Simulation summary

Calculations on Si3C2Ge in Cm (+1.5% biaxial strain in the (001) plane) with r2SCAN yield a DOS near E_F (about ±0.4 eV) of 0.092 states/eV per atom, an E(ε) − E(0) of 4.111 meV/atom and an average of the two in-plane principal stresses (tension taken as positive) of 3.371 GPa.

With PBE, we obtain for monoclinic ZrTa2N3 in C2/m (at 5 GPa) a volume per atom of 11.0 Å3/atom.

With PET-OMat-S (machine-learned potential), we obtain for simple cubic Sb a volume per atom of 29.6 Å3/atom. In the lab, it shows a volume of 31.55 Å³/atom (diffraction).

Calculations on monoclinic Ir3Co5Si8 in Cm with PBE yield a calculated energy band gap of 0.00 eV.

Calculations on cubic IrSi in P2_13 with PET-MAD-S 1.6 (machine-learned potential) yield a Voigt–Reuss–Hill shear modulus of 78.37 GPa, a polycrystalline Young's modulus (Hill) of 209.4 GPa, an elastic tensor component C11 of 298.6 GPa, an elastic tensor component C12 of 170.6 GPa, an elastic tensor component C44 of 89.75 GPa and a VRH Poisson's ratio of 0.336.

Calculations on tetragonal Li2Cu2WS4 in I-42m with PBEsol yield a DOS near E_F (about ±0.2 eV) of 0.801 states/eV per atom.

With PBE+D3(BJ), we obtain for trigonal Te in P3121 a volume per atom of 32.0 Å3/atom. As measured, Te (P3121) has a volume of 33.77 Å³/atom (diffraction).

With PBE, we obtain for rhombohedral ordered YSc0.5Al0.5N2 in R-3m (+0.5% biaxial strain in the (10-10) plane) an E(ε) − E(0) of 0.638 meV/atom and an average of the two in-plane principal stresses (tension taken as positive) of 1.678 GPa.

Calculations on cubic CoCdCr4O8 in F-43m with r2SCAN (remark: not the ground state) yield a formation enthalpy of -2.10 eV atom⁻¹.

With PET-OMat-S (machine-learned potential), we obtain for ZrPt2NiGe4 in Pm (-1% uniaxial strain along [010]) a volume per atom of 17.1 Å3/atom.

With PBE, we obtain for monoclinic ZrGeSi2O8 in C2/m (+1.6% biaxial strain in the (001) plane) a calculated minimum direct band gap of 2.944 eV.

Calculations on tetragonal InSb in P4/mmm (started as P4/mmm) with r2SCAN yield a DOS near E_F (about ±0.2 eV) of 0.502 states/eV per atom and a mean carrier speed at the Fermi energy of 10.09 10⁵ m/s.

Calculations on cubic RbBr in Pm-3m (-1% biaxial strain in the (001) plane) with LDA yield a volume per atom of 30.8 Å3/atom. Measurements on unstrained RbBr (Fm-3m) find a volume of 40.65 Å³/atom (diffraction).

Calculations on tetragonal WCrS6 in P4/mmm with PBEsol (remark: doubtful: the run may have ended in a false, metastable or unconverged electronic or spin state) yield a DOS near E_F (about ±0.2 eV) of 0.915 states/eV per atom and a maximum site-projected spin moment of 0.001 Bohr magnetons.

Calculations on rhombohedral ZrAg in R-3m with rVV10 yield a calculated energy band gap of 0.00 eV.

Calculations on hexagonal MnTe in P6_3/mmc (+1.2% biaxial strain in the (0001) plane) with PBEsol yield a perpendicular strain ε_⊥ along the (0001) normal of -0.986 %.